* alpha-silver gallium oxide (R-3m): r2SCAN C33 450.9 GPa, C44 14.62 GPa, Poisson's ratio from the Hill-averaged bulk and shear moduli 0.359
* wurtzite BeTe (P63mc): PBEsol C33 138.4 GPa, C44 33.27 GPa
* KCuO (I4/mmm): PBEsol C33 63.71 GPa, C44 8.44 GPa, Poisson's ratio from the Hill-averaged bulk and shear moduli 0.314, polycrystalline P-wave velocity 3.992 km/s, vt (polycrystal) 2.080 km/s, Debye temperature from elastic wave velocities 258.1 K
* GaAl2As2Bi (P3m1), on the lattice of GaAl2As2Sb: PBEsol C33 128.6 GPa, C44 26.77 GPa, Poisson's ratio from the Hill-averaged bulk and shear moduli 0.300, polycrystalline P-wave velocity 4.463 km/s, vt (polycrystal) 2.384 km/s, Debye temperature from elastic wave velocities 271.7 K
* SiGe (P-6m2): RPBE C33 162.3 GPa, C44 45.03 GPa, Poisson's ratio from the Hill-averaged bulk and shear moduli 0.201, Vickers hardness (empirical model) 7.908 GPa, polycrystalline P-wave velocity 6.141 km/s, vt (polycrystal) 3.758 km/s
* Pb3C2Ge (I-4m2): PBE C33 64.43 GPa, C44 22.22 GPa
* MgCdPI (P3m1): LDA C33 36.23 GPa, C44 1.88 GPa
* LiBeP (P4/nmm): PBE C33 114.4 GPa, C44 41.93 GPa, Poisson's ratio from the Hill-averaged bulk and shear moduli 0.220, polycrystalline P-wave velocity 7.778 km/s, vt (polycrystal) 4.659 km/s, Debye temperature from elastic wave velocities 653.0 K
* InGaSe2 (P4/mmm): PBEsol C33 108.8 GPa, C44 17.37 GPa
* ilmenite-type magnesium metastannate: r2SCAN C33 247.0 GPa, C44 76.52 GPa
* InGaAlN3 (P3m1): PBE C33 339.9 GPa, C44 66.37 GPa, Poisson's ratio from the Hill-averaged bulk and shear moduli 0.278, Vickers hardness (empirical model) 12.23 GPa, polycrystalline P-wave velocity 6.916 km/s, vt (polycrystal) 3.836 km/s
* hexagonal tungsten carbide: LDA C33 1013 GPa, C44 326.8 GPa, Poisson's ratio from the Hill-averaged bulk and shear moduli 0.212, polycrystalline P-wave velocity 7.195 km/s, vt (polycrystal) 4.349 km/s, Debye temperature from elastic wave velocities 660.0 K [measured: C33 = 972 GPa (single crystal, ultrasonic pulse-echo), C44 = 328 GPa (single crystal), Poisson's ratio = 0.22 (hexagonal), longitudinal speed of sound = 7.18 km/s (ceramic, 98.5% dense, sound velocity measurement), transverse speed of sound = 4.4 km/s (ceramic, 98.5% dense, sound velocity measurement), Debye temperature = 493 K (hexagonal, calorimetric, computed per mole of metal atoms, not per mole of all atoms, low-temperature specific heat)]
* beta-InSe (P63/mmc): PBE+D3(BJ) C33 36.40 GPa, C44 8.28 GPa
* rhombohedral tungsten disulfide: GFN1-xTB (tight binding) (remark: doubtful: it relaxed to a cell whose proportions differ from the given one's by over 8%) C33 75.90 GPa, C44 14.42 GPa, Poisson's ratio from the Hill-averaged bulk and shear moduli 0.243
* Sc2YN3 (P-3m1): PBEsol C33 400.8 GPa, C44 147.8 GPa
* Mg2SnSiO6 (R3): r2SCAN C33 279.4 GPa, C44 85.56 GPa, Poisson's ratio from the Hill-averaged bulk and shear moduli 0.256, polycrystalline P-wave velocity 8.030 km/s, vt (polycrystal) 4.601 km/s, Debye temperature from elastic wave velocities 707.6 K
* magnesium germanium arsenide (I-42d): PBEsol C33 67.74 GPa, C44 36.17 GPa, Poisson's ratio from the Hill-averaged bulk and shear moduli 0.311, polycrystalline P-wave velocity 4.669 km/s, vt (polycrystal) 2.443 km/s, Debye temperature from elastic wave velocities 279.5 K
* ordered AlP0.5As0.5 (P3m1): LDA C33 165.0 GPa, C44 34.13 GPa, Poisson's ratio from the Hill-averaged bulk and shear moduli 0.280, Vickers hardness (empirical model) 6.377 GPa, polycrystalline P-wave velocity 6.661 km/s, vt (polycrystal) 3.680 km/s
* AlSc2InN4 (I4/mmm): PBEsol C33 368.4 GPa, C44 161.1 GPa
* θ-Ga2Cu: PBEsol C33 111.8 GPa, C44 36.40 GPa
* lithium bismuthate (R-3c): LDA C33 157.0 GPa, C44 74.95 GPa, Poisson's ratio from the Hill-averaged bulk and shear moduli 0.280, polycrystalline P-wave velocity 5.188 km/s, vt (polycrystal) 2.868 km/s, Debye temperature from elastic wave velocities 416.7 K
* CaNbO2S (P4/mmm): LDA C33 240.7 GPa, C44 17.75 GPa, Poisson's ratio from the Hill-averaged bulk and shear moduli 0.331
* WSSe (P-3m1): rev-vdW-DF2 C33 51.27 GPa, C44 15.11 GPa, Poisson's ratio from the Hill-averaged bulk and shear moduli 0.215
* CsGeI3 (R3m): r2SCAN C33 13.76 GPa, C44 5.77 GPa, Poisson's ratio from the Hill-averaged bulk and shear moduli 0.225, polycrystalline P-wave velocity 2.038 km/s, vt (polycrystal) 1.214 km/s, Debye temperature from elastic wave velocities 113.2 K